Zr2InS3 [P-3m1, no. 164] (+1.6% biaxial strain parallel to (10-10), zero out-of-plane strain) was studied in DFT (PBE), where its density of states within about 0.2 eV of the Fermi level equals 0.489 states/eV per atom, its energy relative to the unstrained cell equals 3.187 meV/atom and its mean in-plane stress, positive in tension equals 1.396 GPa.
GeSi2O6 [C2, no. 5] (+1.6% [100] uniaxial strain) was studied in HSE03, where its theoretical band gap equals 6.4 eV.
Within PET-OMat-S (machine-learned potential), MnCoPdNi [Pmmm, no. 47] (biaxial ε∥ = -1%, (100) plane) is found to have a volume of 12 Å³ per atom.
Within PET-MAD-S 1.6 (machine-learned potential), ordered Si0.5Ge2.5Sb4 [Pm, no. 6] is found to have an energy of formation of 0.3 eV per atom.
A 2D sheet of La2GeBr2 (in-plane εxx = εyy = +2.4%) was studied in DFT-LDA, where its ionization potential equals 4.8 eV.
Ti3VSi4 [Pmmm, no. 47] (biaxial ε∥ = -1.5%, (010) plane) was studied in MACE-MPA-0 (machine-learned potential), where its volume equals 14 Å³ per atom.
zinc-blende tantalum carbide was studied in DFT (PBEsol), where its volume equals 14 Å³ per atom. When TaC (Fm-3m) is measured, the volume is 11.04 Å³/atom (diffraction).
Within GFN1-xTB (tight binding), TiSi5N8 [I-4, no. 82] is found to have an elastic constant C33 of 274.9 GPa and an elastic constant C44 of 101.8 GPa.